First-principles data

At the RPBE level, the (001) facet of Mo [Im3̄m] (film 7.8 angstroms in thickness) shows a WF of 3.79 eV. Experimentally, the (001) surface of Mo (Im-3m) has a work function of 4.4 eV (single crystal, (001) face).
According to r²SCAN+rVV10, the (101) facet of SrNi₂Ge₂ [I4/mmm] (film 3.8 angstroms in thickness) has a WF of 4.69 eV.
At the PBE level, the (110) facet of body-centered cubic V (film 12.6 angstroms in thickness) shows a WF of 4.76 eV. As measured, V (Im-3m) has a work function of 4.3 eV.
According to LDA, a two-dimensional crystal of MnFeSSe [Pmm2] (2-layer) (remark: doubtful: the cells may be in different spin or electronic states, so their differences needn't come from the stated change) has a WF of 4.83 eV.
According to LDA, a two-dimensional crystal of ZrSnSe₄ [P2/m] (2-layer) has a WF of 6.03 eV.
According to PBEsol, the (110) facet of rock-salt ScS (film 3.6 angstroms in thickness) has a WF of 3.16 eV.
At the PBEsol level, the (001) facet of NaCl-type ScP (film 15.8 angstroms in thickness) shows a WF of 4.53 eV.
According to r2SCAN, an Al substitutional on Sn (Al_Sn) (next to 6 Se) in a sheet of ordered SnSe₁.₅S₀.₅ (substitution level 1/12) has a WF of 6.47 eV.
According to PBEsol, the (001) surface of PtCuAl2 [P21] (9.6 Å film) has a WF of 4.49 eV.
According to r2SCAN, the (010) facet of TiMo₂ [Fmmm] (film 4.6 angstroms in thickness) has a WF of 4.53 eV.
According to PBEsol, the (100) facet of Ru₂CSi [P2₁] (film 13.2 angstroms in thickness) has a WF of 4.45 eV.
At the r2SCAN level, the (10-10) surface of Pd2Si [P-62m] (16.7 Å film) shows a WF of 4.72 eV. Experimentally, Pd2Si (P-62m) has a work function of 5.1 eV (approximate mid-value of reported values).
At the PBEsol level, the (111) facet of L12 Fe₃Ni [Pm3̄m] (film 6.0 angstroms in thickness) shows a WF of 5.01 eV.
According to PBEsol, a two-dimensional crystal of TaSnTe₂Se₂ (remark: doubtful) has a WF of 5.20 eV.
At the PBE level, the (110) facet of beta-brass (CuZn) [Pm3̄m] (film 10.3 angstroms in thickness) shows a WF of 4.52 eV.
At the PBEsol level, the (100) facet of PtPdGe₂ [Pmn2₁] (film 5.5 angstroms in thickness) shows a WF of 4.64 eV.